Ga7FeN (I4mm) by r2SCAN meta-GGA (remark: doubtful: it includes the strain energy of another functional's geometry) => formation energy referenced to the I4/mmm phases of Fe8N and Ga8N 53.95 meV per atom
Ti2Ag (I4/mmm), Y substituting for Ti, 1 in 18 by DFT-LDA (remark: doubtful: it includes the strain energy of another functional's geometry) => ΔE_sub 0.73 eV
NbW4MoC6 (P-6m2), neutral W vacancy (site 2 of 2), 48-atom cell, from the pure elements by DFT (PBEsol) => defect formation enthalpy ΔH_f 6.30 eV
Sr2RuH6 (Fm-3m) by r²SCANh => volume 12.1 Å³/atom; vs expt.: volume 12.19 Å³/atom (diffraction)
RhAu3Cu4(100) surface (C2/m), d_slab = 8.0 Å by DFT (PBEsol) => surface energy 1.69 J/m2
SrRuSi3 (I4mm) by HSEsol => DOS within ~0.2 eV of E_F 0.377 states/eV per atom
Au4Hf2ZrSn4 (I-42m), neutral missing tin atom (VSn) (site 2 of 2), 33-atom host supercell, chemical potentials taken from the elemental phases by PET-MAD-S 1.6 (machine-learned potential) => defect formation enthalpy ΔH_f 2.42 eV
In5AlN4As2 (P3m1), cadmium substitutional on indium (CdIn) (site 1 of 5), 1 out of 15 by DFT-LDA (remark: doubtful: it includes the strain energy of another functional's geometry) => ΔE_sub -0.06 eV
In2GaAlP4 (Pc), neutral In-on-P antisite (next to 1 Al, 2 Ga and 1 In), 32-atom cell by mBEEF (remark: doubtful: the moment doesn't fit the electron count, so bands are partly filled on this k-mesh) => calculated widest band gap in the vicinity of the Fermi level 0.351 eV, calculated HOMO-LUMO energy gap ΔE_HL 0.000 eV; vs expt.: undoped Al0.25Ga0.25In0.5P (alloy, F-43m): band gap 2.25 eV (disordered alloy, at direct-indirect crossover composition)
Ti2IrRh (Cmcm) by r²SCAN+D3(BJ)-ATM (remark: doubtful: it includes the strain energy of another functional's geometry) => ΔH_f -0.90 eV/atom
VIr2Te6 (C2/m) by DFT (PBEsol) => volume 23.9 Å³/atom
Ac4CoCl5 (C2/m), neutral actinium self-interstitial (Ac_i), cell size N_atoms = 30 by MVS => DOS spin polarization near E_F 14.07 %, maximum local spin moment 0.584 μB
MgAgCl3 (R-3) by PET-MAD-S 1.6 (machine-learned potential) => softest optical mode frequency at q = 0 (negative if unstable) 39.74 cm-1
ZnGa2Po3Te (Cm) by r2SCAN meta-GGA => ΔH_f -0.32 eV/atom
MoMnGaN (P-3m1), neutral molybdenum-on-manganese antisite defect (MoMn), 32-atom host supercell, chemical potentials taken from the elemental phases by DFT (PBEsol) => defect formation enthalpy ΔH_f 0.56 eV
Pd13Ni2 (P-1) by HSE06 hybrid DFT => DOS within ~0.4 eV of E_F 0.571 states/eV per atom, DOS spin polarization near E_F -60.69 %, maximum local spin moment 1.530 μB